{"formula": "cubic Pr-Ni-Zn compound Pr12Ni6Zn", "sg": "Im-3, no. 204", "xc": "r2SCAN", "average volume per atom [A^3/atom]": 26.8}
{"formula": "orthorhombic Ca3(BO3)2", "sg": "Pnnm, no. 58", "measured": "Ca3(BO3)2 (R-3c): volume 11.60 Å³/atom (diffraction)", "xc": "r2SCAN", "average volume per atom [A^3/atom]": 12.4}
{"formula": "monoclinic SnW2O8 (tin tungsten oxide)", "sg": "P2/c, no. 13", "xc": "HSE06", "average volume per atom [A^3/atom]": 12.3}
{"formula": "hexagonal Co2CuGe2 (cobalt copper germanide)", "sg": "P-6m2, no. 187", "xc": "OFR2", "average volume per atom [A^3/atom]": 12.9}
{"formula": "SmIrSb", "sg": "Pnma", "xc": "r²SCAN+rVV10", "average volume per atom [A^3/atom]": 21.7}
{"formula": "rhombohedral Nd-Cd compound Nd4Cd3", "sg": "R-3, no. 148", "xc": "r2SCAN", "average volume per atom [A^3/atom]": 29.3}
{"formula": "orthorhombic YSe3 (yttrium selenide)", "sg": "Cmcm, no. 63", "xc": "rev-vdW-DF2", "average volume per atom [A^3/atom]": 23.2}
{"formula": "CuNiMnO4", "sg": "Imma", "xc": "r²SCAN+U", "average volume per atom [A^3/atom]": 10.2}
{"formula": "orthorhombic ordered FeGa0.25Al0.75", "sg": "Pmmm, no. 47", "xc": "r2SCAN", "average volume per atom [A^3/atom]": 12.8}
{"formula": "tetragonal Cu3AlSe4 (copper aluminum selenide)", "sg": "I-42m, no. 121", "xc": "r2SCAN", "average volume per atom [A^3/atom]": 20.9}
{"formula": "tetragonal LaZnPO", "sg": "P4/nmm, no. 129", "xc": "r2SCAN", "average volume per atom [A^3/atom]": 18.1}
{"formula": "monoclinic CaZrGe2O7", "sg": "C2, no. 5", "xc": "r2SCAN", "average volume per atom [A^3/atom]": 13.4}
{"formula": "InSn3", "sg": "I4/mmm", "xc": "r2SCAN", "average volume per atom [A^3/atom]": 27.1}
{"formula": "hexagonal Tm-Cu-Al compound TmCuAl", "sg": "P-62m, no. 189", "xc": "r2SCAN", "average volume per atom [A^3/atom]": 18.2}
{"formula": "trigonal SbTe", "sg": "P-3m1, no. 164", "xc": "vdW-DF-cx", "average volume per atom [A^3/atom]": 31.5}
{"formula": "monoclinic Sr-Ag-In compound Sr2AgIn3", "sg": "Cm, no. 8", "xc": "r2SCAN", "average volume per atom [A^3/atom]": 28.7}
{"formula": "Ba3In2O5F2", "sg": "I4/mmm", "xc": "HSE06", "average volume per atom [A^3/atom]": 16.7}
{"formula": "Sc6Fe2Al", "sg": "Immm", "xc": "r2SCAN", "average volume per atom [A^3/atom]": 20.4}
{"formula": "monoclinic Sr4GeN4", "sg": "P21/c, no. 14", "xc": "r2SCAN", "average volume per atom [A^3/atom]": 18.3}
{"formula": "In2AlAs3", "sg": "I-4m2", "xc": "r2SCAN", "average volume per atom [A^3/atom]": 26.4}
{"formula": "monoclinic Hg3TeS2", "sg": "C2, no. 5", "xc": "r²SCAN+rVV10", "average volume per atom [A^3/atom]": 26.4}
{"formula": "tetragonal Pu-Pb compound PuPb2", "sg": "I41/amd, no. 141", "xc": "r2SCAN", "average volume per atom [A^3/atom]": 28.9}
{"formula": "BaMg2Sn2", "sg": "P4/nmm", "xc": "r2SCAN", "average volume per atom [A^3/atom]": 29.2}
{"formula": "rhombohedral Bi8S3 (bismuth sulfide)", "sg": "R-3m, no. 166", "xc": "rev-vdW-DF2", "average volume per atom [A^3/atom]": 30.9}
{"formula": "triclinic MnIn2F6 (manganese indium fluoride)", "sg": "P-1, no. 2", "xc": "r²SCANh", "average volume per atom [A^3/atom]": 13.8}
{"formula": "hexagonal HoFe3B2 (holmium iron boride)", "sg": "P6/mmm, no. 191", "xc": "r²SCAN+rVV10", "average volume per atom [A^3/atom]": 11.5}
{"formula": "tetragonal BaCoRuP2 (barium cobalt ruthenium phosphide)", "sg": "I-4m2, no. 119", "xc": "r²SCAN+rVV10", "average volume per atom [A^3/atom]": 18.6}
{"formula": "rock-salt ZrC", "measured": "volume 12.98 Å³/atom (298 K, diffraction)", "xc": "r²SCAN+rVV10", "average volume per atom [A^3/atom]": 13.0}
{"formula": "monoclinic Ba8Ga8O19 (barium gallium oxide)", "sg": "C2/m, no. 12", "xc": "r2SCAN", "average volume per atom [A^3/atom]": 14.9}
{"formula": "cubic V3Al2O (vanadium aluminum oxide)", "sg": "P4132, no. 213", "xc": "r2SCAN", "average volume per atom [A^3/atom]": 12.3}
{"formula": "tetragonal Sr2SnO4 (strontium tin oxide)", "sg": "P42/ncm, no. 138", "xc": "HSE06", "average volume per atom [A^3/atom]": 14.8}
{"formula": "hexagonal Sr2Ga3Si (strontium gallium silicide)", "sg": "P-6m2, no. 187", "xc": "r2SCAN", "average volume per atom [A^3/atom]": 24.8}